Simulation summary

## HfZrO4 [Cmmm], (010) surface, 13.8 Å film
GGA-PBE results
surface energy: 0.87 J/m²

## VMnB₂ [#38], (010) facet, thickness t = 6.0 Å
GGA-PBEsol results
mean distance to the nearest neighbour: 1.935 Å
distance between the film's outermost nuclei: 4.373 Å
shortest distance between two atoms: 1.711 Å

## Ge₄S₂TeSe [#8]
LDA results
remark: doubtful: it includes the strain energy of another functional's geometry
energy of mixing from Ge2SSe and Ge2STe in the Pmc21 structure: 9.066 meV/atom

## InGa₅As₆ [#8], iron substitutional on gallium (Fe_Ga) (site 4 of 5), 20% Fe doping
GGA-PBE results
remark: doubtful: the moment doesn't fit the electron count, so bands are partly filled on this k-mesh
net spin moment of the cell: 3.588 μB
largest spin moment on one atom: 2.922 μB

## NiPt [#187]
r²SCAN results
density of states within about 0.2 eV of the Fermi level: 1.194 states/eV per atom
spin polarisation near the Fermi level: -70.22 %
largest spin moment on one atom: 0.889 μB
experimental value: Ni0.5Pt0.5 (alloy, Fm-3m): ordered moment = 0.28 μB (for Ni, magnetic diffuse neutron scattering)

## ordered WSe₀.₅Te₁.₅ [#12], freestanding sheet, 2 layers thick
rev-vdW-DF2 results
hole mass (harmonic mean over directions): 0.438 m_e

## germanium(II) selenide (GeSe), freestanding sheet
HSE06@PBE results
electron affinity: 3.12 eV

## Ga₄Sc₃AlO₁₂ [#1]
HSE results
calculated band gap: 4.93 eV